Calculated properties

crystal & symmetry & system & measured & theory & remark & result \\
\hline
KMnNi$_2$P$_2$ & P-3m1, #164 & - & - & r2SCAN & - & formation energy -0.57 eV per atom \\
Fr$_2$RbCoF$_6$ & Fm-3m, #225 & - & - & r2SCAN+U & - & density 5.88 g/cm³; energy above competing phases -38 meV/atom \\
Bi(SO$_4$)F & C222$_1$, #20 & - & - & HSE06 & - & calculated least direct gap 5.02 eV; density 5.02 g/cm³; energy above competing phases 37 meV/atom \\
Ta$_2$VCo & Fm-3m, #225 & - & - & r2SCAN & - & largest atomic moment 1.32 μB; magnetisation 0.03 T; size of the spin polarisation at Fermi level 71 % \\
CaS$_2$O$_3$·6H$_2$O & P-1, #2 & - & volume = 9.61 Å³/atom (293 K, diffraction) & r2SCAN+rVV10 & - & volume 9.1 Å³ per atom \\
Li$_2$BaSiO$_4$ & I-42m, #121 & - & Li2BaSiO4 (P63cm): volume = 12.55 Å³/atom (298 K, diffraction) & r2SCAN & - & volume 12.3 Å³ per atom \\
KNi$_2$BiTe & I4mm, #107 & - & - & r2SCAN+rVV10 & - & formation energy -0.24 eV per atom \\
Li2CuZrO4 & Cccm & - & - & r2SCAN & - & net magnetic moment 0.00 μB per atom \\
KNiFeF$_6$ & P312, #149 & - & - & r2SCAN+U & - & density 3.24 g/cm³; energy above competing phases 20 meV/atom \\
EuAuAs & P6$_3$/mmc, #194 & - & saturation moment per atom = 2.4 μB (in a saturating field, in the basal plane, 1.7 K, magnetisation isotherm) & r2SCAN & - & largest atomic moment 6.87 μB; magnetisation 1.15 T; size of the spin polarisation at Fermi level 84 %; lead of parallel spins over the best other order 7 meV per magnetic atom \\
K$_2$NaGaH$_6$ & Fm-3m, #225 & - & - & r2SCAN & - & net magnetic moment 0.00 μB per atom \\
Ca$_3$MnAgBi$_3$ & Cc, #9 & - & - & r2SCAN+rVV10 & - & volume 28.4 Å³ per atom \\
ordered W$_{1.5}$Mo$_{0.5}$B & Cmmm, #65 & spin-restricted & - & r2SCAN & - & density 15.13 g/cm³; cohesive energy 7.27 eV/atom; states at Fermi level 0.57 per eV per atom \\
Mg3PCl3 & Pm-3m & - & - & r2SCAN & - & volume 20.2 Å³ per atom \\
TbPdZn & P-62m, #189 & - & - & PBE & 4f moments left out & net magnetic moment 0.00 μB per atom \\
TlAuSe & Cmcm, #63 & - & - & HSE06 & - & calculated band gap 0.94 eV \\